DFT results

Formula	Space group	System	Method	Remark	Result	experiment
ZnPbS₂	P6̄m2	-	rev-vdW-DF2	-	unit-cell parameter a 3.888 Å; c-axis length 16.95 Å; mass density 5.039 g/cm^3; average nearest-neighbor distance 2.479 Å	-
Zr5AgSn3	P63/mcm	-	SevenNet-l3i5 (machine-learned potential)	-	lowest q = 0 optical phonon frequency ν_opt (minus sign if imaginary) 24.92 cm-1	-
InAgI₂	-	2D form, uniaxially strained by -0.8% along a shortest lattice vector	PBE	-	unit-cell parameter a 4.557 Å; average nearest-neighbor distance 2.952 Å; thickness between the outermost atoms 5.448 Å; minimum first-shell distance around Ag 2.863 Å; maximum first-shell bond length around silver 3.094 Å	-
CrKAs₂O₇	C2	-	HSE06	-	total magnetic moment per atom 0.27 Bohr magnetons per atom	-
PtPdGeSi	Pm	-	PBE	-	minimum first-shell distance around Si 2.423 Å; maximum first-shell bond length around silicon 2.976 Å	-
BaSO3	P21/m	-	PBEsol	-	average Ba-site bond length (9 nearest neighbors) 2.825 Å	-
MoSSe	Cm	(100)-plane biaxial strain: +0.5%	PBE+D3(BJ)	-	directional harmonic mean hole mass ⟨1/m_h*⟩⁻¹ 0.808 m₀; strain energy E_s 0.607 meV/atom; mean biaxial stress (tension positive) 1.222 GPa	-
SnSi₄C₂Ge₃	Cm	(001)-plane biaxial strain: -2%	r2SCAN	-	maximum first-shell bond length around silicon 2.046 Å; strain component in the direction normal to (001) 1.193 %	-
TiMo3Co8	P-4m2	+2% biaxial strain in the (001) plane	PET-OMat-S (machine-learned potential)	-	cell volume per atom 12.3 Å³ per atom	-
zinc-blende Si₀.₅Sn₀.₅	-	-	WC	-	computed E_gap 0.45 eV	-
ZnCdSeTe	P3m1	(101̄0)-plane biaxial strain: -1.5%	GLLB-SC	-	computed minimum vertical band gap 1.347 eV	-
Ta₂Hf₄CN₅	P3̄m1	-	PBE	-	density of states within about 0.4 eV of the Fermi energy 0.236 states/eV per atom	-
Zn2SnGeO6	R3	+1.6% biaxial strain in the (0001) plane	vdW-DF-cx	-	computed E_gap 1.30 eV	-
Zr₂CN	Pnnm	-	SCAN	-	computed E_gap 0.00 eV	-
Tl₂NiSr₂O₆	I4/mmm	-	PBE+U	-	cell volume per atom 15.2 Å³ per atom	-
Si3CO8	C2	+1.5% biaxial strain in the (001) plane, other dimensions held	PBE+D3	-	directional harmonic mean hole mass ⟨1/m_h*⟩⁻¹ 2.164 m₀	-
WNbS₄	-	2D form	PBE	-	work function Φ 5.88 eV	-
Sn₄Cu₃Au	P3̄m1	under +3.6% shear between [112̄0] and [11̄00]	PBE	-	density of states within about 0.2 eV of the Fermi energy 0.354 states/eV per atom; strain energy E_s 1.801 meV/atom; shear stress τ 0.795 GPa	-
SnGe₂SiO₈	Imm2	pressure: 12 GPa	r2SCAN	-	cell volume per atom 9.2 Å³ per atom	-
AlLaO₃	P3m1	-	PBE	-	cell volume per atom 12.9 Å³ per atom	AlLaO3 (Pm-3m): volume 11.08 Å³/atom (diffraction)
Nb3TiO8	Cmmm	-3% uniaxial strain along [010]	PBE	-	average transverse strain 0.761 %	-
ordered Ga₁.₅Al₀.₅O₃	Cm	-1.5% uniaxial strain parallel to [001]	SevenNet-0 (machine-learned potential)	-	strain energy E_s 1.559 meV/atom; uniaxial normal stress (compression negative) -3.152 GPa	-
RhNiAl2	P4/mmm	-	PBE	-	mass density 6.909 g/cm^3; average nearest-neighbor distance 2.563 Å; unit-cell parameter a 4.210 Å; c-axis length 2.923 Å; average Ni-site bond length (8 nearest neighbors) 2.563 Å	-
LiGaS2	R3m	-	PBEsol+D3	-	lowest q = 0 optical phonon frequency ν_opt (minus sign if imaginary) 91.20 cm-1	-
WLuAs₃	R3̄c	pressure: 2 GPa	PBEsol	-	volume change -1.935 %	-
In₂O₃	P3̄m1	-	PBE	-	cell volume per atom 13.0 Å³ per atom	In2O3 (R-3c): volume 12.61 Å³/atom (diffraction)
Ca₂Rb₂Cl₅Br	Cmmm	-	rev-vdW-DF2	-	lowest q = 0 optical phonon frequency ν_opt (minus sign if imaginary) -47.67 cm-1	-
VTiO₃	R3̄	(112̄0)-plane biaxial strain: -1%	WC	-	computed minimum vertical band gap 0.475 eV	-
VSe	P6₃/mmc	-	PBE	not the ground state	bulk resistivity × MFP, c direction 8.144 10⁻¹⁶ Ω m²	-
ordered Cs₀.₅Li₁.₅S	P3̄m1	-	GW (G₀W₀@LDA)	-	computed E_gap 4.42 eV	-
CoMnP	P6̄2m	-	PBE	-	maximum atom-resolved spin moment 2.773 μ_B	-
ordered In₀.₅Ga₀.₅P	P3m1	(0001)-plane biaxial strain: +3%	HSE06@PBE	-	computed E_gap 1.01 eV	unstrained In0.5Ga0.5P (alloy, F-43m): band gap 1.9 eV (295 K)